Calculated properties

HSE06 run on (11-20) rhombohedral La2GaTe surface [R-3m], 6.5 Å thick finished: computed bandgap = 0.00 eV
HSE06 run on rhombohedral Mg3Zn3SeO5 [R32] finished: computed bandgap = 2.25 eV
HISS run on (101) tetragonal BaRh2Ge2 surface [I4/mmm], 3.9 Å thick finished: computed bandgap = 0.00 eV
evGW@r²SCAN run on hexagonal lithium peroxide [P6_3/mmc] finished: computed bandgap = 7.13 eV [lab value: optical gap 3.0 eV (powder, 295 K, UV/Vis diffuse reflectance)]
HSE06 run on Sc5Pd4Al, (101) film, about 10 Å thick ({510} on the underlying cubic axes), with Au for the outermost Pd finished: computed bandgap = 0.00 eV
PBEsol run on ScFe6Ge4 [R-3m] (remark: not the ground state) finished: computed bandgap = 0.00 eV
HSE06 run on RaAg2SiSe4 [I222], (001) surface, 4.2 Å film finished: computed bandgap = 2.96 eV
DD-r²SCANH+SOC run on MgZn3Ga2P2N8 [P1] finished: computed bandgap = 4.37 eV
HISS+SOC run on CdInSbSe, (11-20)-cut slab, ≈9-Å-thick layer with the outermost Sb substituted by P, indices in the ordered crystal's lattice basis finished: computed bandgap = 1.91 eV
mBEEF run on (311) cubic lithium oxide surface [Fm-3m], 18.0 Å thick finished: computed bandgap = 3.09 eV [lab value: bulk Li2O (Fm-3m): band gap 8.0 eV (single crystal)]
HISS run on (001) orthorhombic Ta5WMo6 surface [Immm], 13.5 Å thick finished: computed bandgap = 0.00 eV
HSE06 run on orthorhombic Y6AsPSb4 [Cmmm] finished: computed bandgap = 0.00 eV
HSE06 run on Pb4SnSSe4 [C2/m], (010) surface, 8.5 Å film finished: computed bandgap = 1.45 eV
r²SCANh run on tetragonal Ba2UMnS5O [I4mm] (remark: doubtful) finished: computed bandgap = 1.26 eV
HSE03+SOC run on (10-10) trigonal LaScPd2Ga2 surface [P-3m1], 7.7 Å thick finished: computed bandgap = 0.00 eV
PBEsol run on Ag2Sn, (100)-cut slab, thickness ~7 Å, Bi replacing the outermost Sn atoms finished: computed bandgap = 0.00 eV
HSE06 run on monoclinic SrCuInS3 [P2_1/m] finished: computed bandgap = 1.71 eV
HSE12s run on (001) monoclinic IrSiTe surface [P2_1/c], 11.6 Å thick finished: computed bandgap = 0.00 eV
r²SCAN+SOC run on Co3Pt [I4/mmm] finished: computed bandgap = 0.00 eV
GW (G0W0@r²SCAN) run on AgBO2 [I-42d], (110) surface, 8.2 Å film finished: computed bandgap = 3.85 eV
HSE06 run on tetragonal Cu4As [I4/m] finished: computed bandgap = 0.00 eV
HSE06 run on (11-20) trigonal GaAl3N3As surface [P3m1], 4.9 Å thick finished: computed bandgap = 1.61 eV
HSE06 run on orthorhombic ZnAlNO [Pca2_1] finished: computed bandgap = 3.64 eV
PBEsol run on (010) monoclinic gadolinium scandate surface [P2_1/m], 7.7 Å thick finished: computed bandgap = 2.95 eV
HSE06 run on tetragonal ordered K0.5Rb0.5LiTe [P4mm] finished: computed bandgap = 3.14 eV
HSE06 run on CdHg4Te5 [Imm2], (100) surface, 4.6 Å film finished: computed bandgap = 2.07 eV [lab value: bulk Hg0.8Cd0.2Te (alloy, F-43m): band gap 0.16 eV (298 K, optical absorption)]
r²SCAN run on tetragonal ordered Ba1.5Ca0.5Mg [P4/mmm] finished: computed bandgap = 0.00 eV
SCAN run on LaBiO3 [R-3], (10-11) surface, 10.2 Å film finished: computed bandgap = 2.86 eV
r²SCAN run on monoclinic ordered PtSe1.5Te0.5 [C2/m], 2D sheet, 3 ML (remark: doubtful: the gap is so narrow that the bands may be crossed or inverted) finished: computed bandgap = 0.10 eV
HSE06 run on orthorhombic SrSn4 [Cmcm] finished: computed bandgap = 0.00 eV [lab value: band gap 0 eV (a metal, no gap)]
v2-sregTM run on Ba2MgSn6 [P-3m1], (11-20) surface, 6.9 Å film finished: computed bandgap = 0.00 eV
HSE06 run on Ag2PbBr4 [C2/m], (110) surface, 4.2 Å film finished: computed bandgap = 2.59 eV